First-principles data

We ran HSE on Li3CuBr6 (R3, #146) and found that its electron effective mass is 1.25 m₀. We ran HLE17 on Ga2Al2BP5 (R3m, #160) and found that its electron effective mass is 0.22 m₀. We ran revTPSS on magnesium orthogermanate (Cmc21, #36) and found that its electron effective mass is 0.32 m₀. When CsNaBr2 (P4/nmm) (-1.5% biaxial strain in the (001) plane) is calculated with r²SCAN, the electron effective mass is 0.37 m₀. We ran r²SCAN+rVV10 on InBNP (C2/m) and found that its electron effective mass is 0.49 m₀. When C6H12Te2 (P-1, #2) (constrained to the C6H12Se2 lattice) is calculated with r²SCAN+D3(BJ), the electron effective mass is 1.46 m₀. When bismuth oxyselenide (I4/mmm, #139) is calculated with HISS+SOC, the electron effective mass is 0.21 m₀. Experimentally, it has an electron mass of 0.37 m_e (along c). We ran r²SCAN on Cs2NaIrO6 (Fm-3m, #225) and found that its electron effective mass is 1.09 m₀. We ran MS0 on Ag2GeS2Te (Cmc21, #36) and found that its electron effective mass is 0.12 m₀. When C4H6I2N2Zn (Cmcm) (at 4 GPa) is calculated with MS1, the electron effective mass is 1.41 m₀. When RhSeBr (P3m1, #156) is calculated with BEEF-vdW (remark: doubtful), the electron effective mass is 1.26 m₀. We ran MS1 on BaSrHfS4 (P21/m, #11) and found that its electron effective mass is 0.66 m₀. When HgPbS2 (P-4m2, #115) is calculated with AK13, the electron effective mass is 0.43 m₀. When C7H8N4Se (P21, #4) is calculated with r²SCAN+D3(BJ), the electron effective mass is 5.39 m₀. We ran r²SCAN on SrB2S4 (R-3, #148) (+1% equibiaxial strain in (0001)) and found that its electron effective mass is 1.37 m₀. We ran r²SCAN on Al2GeSe (I-42d) (-2.4% biaxial strain in the (001) plane, other dimensions held) and found that its electron effective mass is 0.32 m₀. When barium molybdate(VI) (I41/a, #88) (at 16 GPa) is calculated with r²SCAN, the electron effective mass is 1.97 m₀. We ran OFR2 on Mg3TeSe2 (Immm, #71) (+1% equibiaxial strain in (010)) and found that its electron effective mass is 0.27 m₀. When rubidium bromide (R3m, #160) is calculated with HISS, the electron effective mass is 0.39 m₀. We ran HSE on lanthanum copper oxytelluride (P4/nmm, #129) and found that its electron effective mass is 0.37 m₀. We ran LDA on C12H10As2Te2 (P1, #1) and found that its electron effective mass is 2.83 m₀. We ran GGA-PBEsol on 15R-carborundum (uniaxial strain ε = -0.8% along [1-100]) and found that its electron effective mass is 0.34 m₀. Experimentally, unstrained SiC (15R, R3m) has an electron mass of 1 m_e. We ran LMBJ on lead(II) metasilicate (Pmmn, #59) and found that its electron effective mass is 0.51 m₀. We ran TPSS on LaYSn2Sb2O12 (P31m, #157) (+2.25% equibiaxial strain in (0001)) and found that its electron effective mass is 0.49 m₀.